DFT results

In experiments on In0.5Ga0.5Sb (alloy, F-43m), the band gap is 0.43 eV. At the hybrid DFT (HSE06) level, chalcopyrite In0.5Ga0.5Sb shows a calculated band gap of 0.47 eV.
At the r2SCAN+rVV10 level, InSbSe in P-3m1 shows a calculated band gap of 0.18 eV.
According to hybrid DFT (HSE06), takedaite (Ca3B2O6) has a calculated band gap of 6.75 eV.
At the DD-r2SCANH with spin-orbit coupling level, SnCsSe3 in P-1 shows a calculated band gap of 2.31 eV.
At the an optimally tuned hybrid with spin-orbit coupling level, ordered Mg0.75Zn0.25O in Pm-3m shows a calculated band gap of 5.73 eV.
At the r2SCAN+rVV10 level, VScSi in P4/nmm shows a calculated band gap of 0.00 eV.
At the hybrid DFT (HSE06) level, AgUF6 in P42/mcm shows a calculated band gap of 3.78 eV.
According to DD-RSH-CAM with spin-orbit coupling, GaAlAsP in I212121 has a calculated band gap of 2.18 eV.
According to evGW0, corundum-type Ta2Mg4O9 in P-3c1 has a calculated band gap of 7.36 eV.
At the DD-RSH-CAM with spin-orbit coupling level, InCdSbTe in R3m shows a calculated band gap of 0.73 eV.
According to HSEsol, Sn7ZnTl8P8S32 in P1 has a calculated band gap of 2.32 eV.
According to r2SCAN+rVV10, Mg3NF3 in Pm-3m has a calculated band gap of 4.46 eV.
At the hybrid DFT (HSE06) level, GaFeNd3Se7 in P63 (remark: 4f levels left out) shows a calculated band gap of 2.35 eV.
At the DFT (r2SCAN) level, Pb4Th5 in P63/mcm shows a calculated band gap of 0.00 eV.
At the DFT (r2SCAN) level, tetragonal CoLa2O4 in I4/mmm shows a calculated band gap of 0.63 eV.
At the hybrid DFT (HSE06) level, Ti3MgLa2Ca2O12 in P1 shows a calculated band gap of 3.97 eV.
According to r2SCAN+rVV10, YNdTe2 in R3m (remark: 4f levels left out) has a calculated band gap of 0.00 eV.
At the hybrid DFT (HSE06) level, Ca4NaB3N6 in Im-3m shows a calculated band gap of 3.20 eV.
At the DFT (r2SCAN) level, NaYP2O7 in P21 shows a calculated band gap of 6.15 eV.
At the hybrid DFT (HSE06) level, C2ONSF in Pca21 shows a calculated band gap of 4.70 eV.
When CdIn2Se4 (α, P-42m) is measured, the band gap is 1.61 eV (83 K, indirect, photoconductivity). At the hybrid DFT (HSE06) level, spinel CdIn2Se4 in Fd-3m shows a calculated band gap of 1.06 eV.
As measured, TiRu2Si (Fm-3m) has a band gap of 0.24 eV (polycrystal). According to DFT (r2SCAN), TiRu2Si in Fm-3m has a calculated band gap of 0.11 eV.
At the r2SCAN+rVV10 level, SnTb2Se4 in P2/m (remark: 4f levels left out) shows a calculated band gap of 1.16 eV.
At the DFT (r2SCAN) level, TiBi2O5 in Pnma shows a calculated band gap of 2.90 eV.
According to r2SCAN+rVV10, Ga9Pd2Lu3 in Immm has a calculated band gap of 0.00 eV.
At the DFT (r2SCAN) level, TbRh3B2 in P6/mmm (remark: 4f levels left out) shows a calculated band gap of 0.00 eV.
According to hybrid DFT (HSE06), In3ScS6 in I41/amd has a calculated band gap of 1.80 eV.
According to hybrid DFT (HSE06), As16S17 in P2 has a calculated band gap of 2.35 eV.
According to hybrid DFT (HSE06), Ga2VO4 in Imma has a calculated band gap of 0.55 eV.
When BaS3 (P-421m) is measured, the optical gap is 2.6 eV (give or take 0.1, at room temperature, from a Tauc plot of transmittance, on a polycrystalline film). According to hybrid DFT (HSE06), BaS3 in P-421m has a calculated band gap of 2.49 eV.
At the DFT (r2SCAN) level, YZn3 in Pnma shows a calculated band gap of 0.00 eV.
At the hybrid DFT (HSE06) level, H12O4HfRuF12 in P-1 shows a calculated band gap of 2.68 eV.